Computed values

Calculations on Zr4CuP (112) (P4/mcc) with r2SCAN yield a work function of 3.5 eV.
Calculations on V5Ga2C3 (01-12) (R-3m) with r2SCAN yield a work function of 4.3 eV.
Calculations on Fe2Ni9Sb (10-10) (P-3m1) with r2SCAN yield a work function of 4.6 eV.
Calculations on L10 CoPt (100) (P4/mmm) with r2SCAN yield a work function of 4.7 eV.
Calculations on Ho5CuS4 (001) (I4/m) with r2SCAN yield a work function of 2.9 eV.
With r2SCAN+rVV10, we obtain for the (110) surface of BiPtTe (P213) a work function of 4.8 eV.
Calculations on LaIn3 (211) (Pm-3m) with r2SCAN yield a work function of 3.6 eV.
Calculations on Sc5O (100) (C2/c) with r2SCAN yield a work function of 2.9 eV.
Calculations on CaRh3Ge7 (11-26) (R-3c) with r2SCAN+rVV10 yield a work function of 4.5 eV.
With r2SCAN, we obtain for the (10-1) surface of Ta3C2O (C2/m) a work function of 4.1 eV.
Calculations on Pd2In (013) (Pnma) with r2SCAN yield a work function of 4.6 eV.
Calculations on ZrMnSi2 (100) (Immm) with r2SCAN yield a work function of 4.1 eV.
Calculations on Heusler Ni2MnSb (110) with r2SCAN yield a work function of 4.4 eV.
With r2SCAN, we obtain for the (122) surface of Ag5Au4Sn (P-1) a work function of 4.7 eV.
Calculations on fcc yttrium (111) (Fm-3m) with r2SCAN yield a work function of 3.3 eV. Measurements on Y (P63/mmc) find a work function of 3.1 eV (photoelectric measurement).
Calculations on the (211) surface of Os3Ge7 (Im-3m) with r2SCAN yield a work function of 4.6 eV.
Calculations on Ti2WIn (331) (Fm-3m) with r2SCAN yield a work function of 4.3 eV.
With r2SCAN, we obtain for the (01-15) surface of CaLu2Co9 (R-3m) a work function of 3.4 eV.
Calculations on Pd2Te (001) (Pnma) with r2SCAN yield a work function of 4.7 eV.
With r2SCAN, we obtain for the (10-12) surface of GdZnGa (P63/mmc) a work function of 3.6 eV.
Calculations on Tb3Ga8 (110) (Immm) with r2SCAN yield a work function of 4.0 eV.
Calculations on YCuSi2 (311) (C2/m) with r2SCAN yield a work function of 4.0 eV.
Calculations on ZrPt8 (411) (I4/mmm) with r2SCAN yield a work function of 5.2 eV.
With r2SCAN, we obtain for Sc3Al2B2 (061) (Cmmm) a work function of 3.6 eV.
With r2SCAN, we obtain for beta-niobium hemicarbide (2-1-12) a work function of 3.0 eV.
Calculations on LaYO2 (10-11) (R-3m) with r2SCAN yield a work function of 2.8 eV.
With r2SCAN, we obtain for TiWCu (110) (P4/nmm) a work function of 4.7 eV.
With r2SCAN, we obtain for ZrTaOs (013) (Imma) a work function of 4.0 eV.
With r2SCAN, we obtain for HfNi2Si3 (112) (I4/mmm) (spin-unpolarized) a work function of 4.4 eV.
Calculations on the (10-11) surface of Y3Pd2 (R-3) with r2SCAN+rVV10 yield a work function of 3.3 eV.
Calculations on Na3Cd4 (017) (Immm) with r2SCAN+rVV10 yield a work function of 3.3 eV.
With r2SCAN, we obtain for Mg2Au (312) (I4/mcm) a work function of 3.9 eV.